DFT results

Crystal, Space group, System, Functional, Result, observed
Hf2PtGe2, C2/m, -, DFT (r2SCAN), density of states within about 0.4 eV of the Fermi energy 0.386 states/eV per atom, -
In4AlAs3Sb2, Cm, "(010)-oriented surface, t_film = 4.4 Å", r²SCAN+D4, electron affinity χ 3.61 eV, -
Cd5Se4Te, I-4, -, HSE03, computed minimum direct band gap 1.269 eV, "CdSe0.8Te0.2 (alloy, P63mc): band gap = 1.56 eV (film, optical absorption)"
HfZr4Zn, P4/mmm, -, DFT (PBEsol), density of states within about 0.2 eV of the Fermi energy 1.209 states/eV per atom; GH 33.49 GPa; Young's modulus (Voigt–Reuss–Hill average) 90.57 GPa; elastic stiffness coefficient c11 148.6 GPa; elastic stiffness coefficient c12 58.58 GPa; elastic stiffness coefficient c13 95.32 GPa, -
LiCaSb, Pnma, "(001)-oriented surface, t_film = 4.1 Å", hybrid DFT (HSE06), computed minimum direct band gap 1.719 eV, -
CoRhNi6Cu6, Pm, -, DFT (r2SCAN), computed E_gap 0.00 eV, -
BaMnP2S8, P-3, -, DFT (PBEsol), net spin moment 0.25 μB per atom, -
La2Ni4AgP3, P-4m2, "neutral Ag on the Ni site (Ag_{Ni}) (site 1 of 3), periodic cell with 30 atoms", PBEsol+DMFT, long-time d-shell moment in the paramagnet (maximum over sites) 0.069 Bohr magnetons; maximum instantaneous local moment of a d shell 0.996 Bohr magnetons, -